Simulation summary

orthorhombic Sc<sub>2</sub>CdGa (Immm, #71); r2SCAN meta-GGA; volume: 20.2 Å³ per atom
monoclinic Ca<sub>3</sub>Sn<sub>2</sub>PbTe<sub>6</sub> (C2/m, #12); HSE06 hybrid DFT; softest optical mode frequency at q = 0 (negative if unstable): -33.53 cm^-1
cubic SnZrF<sub>6</sub> (Fm-3m, #225); DFT (PBEsol); bulk elastic modulus: 55 GPa
KTl2AlF6 (Fm-3m); DFT (PBEsol); softest optical mode frequency at q = 0 (negative if unstable): -63.36 cm^-1; mean high-frequency relative permittivity: 2.876; long-wavelength index of refraction (isotropic average): 1.696; n<sub>e</sub> − n<sub>o</sub>: 0.000
trigonal Se (P3<sub>1</sub>21, #152), external pressure of 4 GPa; PET-MAD-S 1.6+D3(BJ) (machine-learned potential); volume: 23.1 Å³ per atom [observed: Se (P3121) at ambient pressure: volume 27.26 Å³/atom (diffraction)]
AlB2-type ScB<sub>2</sub> (P6/mmm, #191); PET-OMAD-S (machine-learned potential); volume: 9.8 Å³ per atom [observed: volume 10.08 Å³/atom (diffraction)]
tetragonal B<sub>2</sub>NAs (P-4m2, #115), uniaxial strain ∥ [001]: +0.8%; CAM-B3LYP; theoretical minimum direct energy gap: 3.885 eV
monoclinic Al<sub>4</sub>Se<sub>3</sub>S (Cm, #8); r2SCAN+D3(BJ); average nearest-neighbor distance at the 4-coordinate Al site: 2.450 angstrom
tetragonal SnGeO<sub>2</sub> (P4mm, #99), -4.5% isotropic strain within the (001) plane; r2SCAN+rVV10; softest optical mode frequency at q = 0 (negative if unstable): 127.5 cm^-1
ScPd2Cu (I4/mmm); rev-vdW-DF2; density of states N(E) averaged over approximately E<sub>F</sub> ± 0.2 eV: 0.320 states/eV per atom; avg. Fermi velocity v<sub>F</sub>: 6.459 10⁵ m/s
orthorhombic HfTaNbC<sub>3</sub> (Imm2, #44), uniaxial strain ∥ [100]: -1%; HSE06 hybrid DFT; density of states N(E) averaged over approximately E<sub>F</sub> ± 0.2 eV: 0.247 states/eV per atom; E<sub>strain</sub>: 1.932 meV atom⁻¹; uniaxial stress (tension positive): -5.459 GPa
tetragonal CuAg (P4/nmm, #129); r2SCAN meta-GGA; density of states N(E) averaged over approximately E<sub>F</sub> ± 0.2 eV: 0.270 states/eV per atom; unscreened plasma energy averaged over polarisation directions: 8.684 eV; intraband plasma frequency ω<sub>p</sub> (E ∥ ab): 8.933 eV; free-carrier plasma energy in the c direction: 8.166 eV; orientation-averaged ρλ product: 8.201 10⁻¹⁶ Ω m²; resistivity–mean free path product in the basal plane: 7.657 10⁻¹⁶ Ω m²
monoclinic Li<sub>4</sub>IrO<sub>4</sub> (C2/m, #12); DFT (PBEsol) (remark: not the ground state; doubtful: the gap is so narrow that the bands may be inverted); CBM effective mass: 1.46 m0
tetragonal Cs<sub>2</sub>CdO<sub>2</sub> (I4/mmm, #139); DFT (PBEsol); arithmetic mean of the Voigt and Reuss shear moduli: 9.04 GPa; Hill Young's modulus E<sub>H</sub>: 24.16 GPa; single-crystal elastic constant C11: 29.44 GPa; single-crystal elastic constant C12: 15.53 GPa; single-crystal elastic constant C13: 23.44 GPa
orthorhombic BaSr<sub>2</sub>CaSe<sub>4</sub> (Cmmm, #65), +1.5% isotropic strain within the (010) plane; r2SCAN meta-GGA; volume: 31.8 Å³ per atom
MgZr3N (Pmmm), -2.4% biaxial strain in the (100) plane; HSE06 hybrid DFT (remark: without LO-TO splitting); maximum zone-center phonon frequency (no LO-TO splitting): 646 cm^-1